Computed values

alpha-diplatinum silicide was studied in rev-vdW-DF2, where its average DOS within approximately ±0.2 eV of the Fermi level equals 0.257 states/eV per atom and its mean Fermi speed equals 10.27 10⁵ m/s.
WPtCu in P4/nmm was studied in WC, where its average DOS within approximately ±0.2 eV of the Fermi level equals 0.482 states/eV per atom.
iron monoaluminide in Imma (at p = 6 GPa) was studied in DFT (LDA) (remark: doubtful: the cells may differ in a second way, such as a distortion that only some of them made, so their differences needn't come from the stated change), where its average DOS within approximately ±0.2 eV of the Fermi level equals 0.834 states/eV per atom, its mean Fermi speed equals 2.923 10⁵ m/s, its near-E_F spin polarization equals -39.12 % and its highest spin magnetic moment among all atomic sites equals 1.905 Bohr magnetons. In experiments on FeAl (Pm-3m) at ambient pressure, the ordered moment is 0 μB (for Fe).
Ca2Ag3 in Immm was studied in optB88-vdW, where its average DOS within approximately ±0.2 eV of the Fermi level equals 0.461 states/eV per atom.
Within DFT-PBEsol, SnTaF6 in Fm-3m (at the lattice parameters of FeTaF6) is found to have an average DOS within approximately ±0.2 eV of the Fermi level of 1.463 states/eV per atom.
Within hybrid DFT (HSE06), W2GeC in P63/mmc (on the lattice of Nb2GeC) is found to have an average DOS within approximately ±0.2 eV of the Fermi level of 0.415 states/eV per atom.
Within DFT (r2SCAN), Zn5Cu4 in I4/mmm (at the lattice parameters of Au5Cu4) is found to have an average DOS within approximately ±0.2 eV of the Fermi level of 0.243 states/eV per atom.
Hf2ZrN2 in R-3m was studied in HSE12, where its average DOS within approximately ±0.2 eV of the Fermi level equals 0.196 states/eV per atom.